{"compound": "Bi3Se4", "space_group": "R-3m, rhombohedral", "system": "-2% uniaxial strain along [0001]", "method": "rev-vdW-DF2", "density of states within about 0.2 eV of the Fermi energy [states/eV per atom]": 0.406, "ΔE vs. the undeformed cell [meV/atom]": 0.771, "uniaxial stress (+ tensile, − compressive) [GPa]": -0.451}
{"compound": "MoRuIrO6", "space_group": "P-3m1, trigonal", "system": "P-3m1 order with 0% unlike pairs", "method": "GGA-PBEsol", "V/N [Å^3/atom]": 9.6}
{"compound": "beta-cristobalite SiO2", "space_group": "I-42d, tetragonal", "system": "+6.75% shear strain between [100] and [001]", "method": "r²SCAN", "theoretical smallest direct gap [eV]": 6.444, "experiment": "unstrained SiO2 (P42/mnm): optical gap 8.75 eV (single crystal, 290 K, optical absorption threshold)"}
{"compound": "Al2PAs", "space_group": "Pmn21, orthorhombic", "system": "-1.2% uniaxial strain along [010]", "method": "GW (G0W0@HSE06)", "theoretical energy band gap [eV]": 2.44}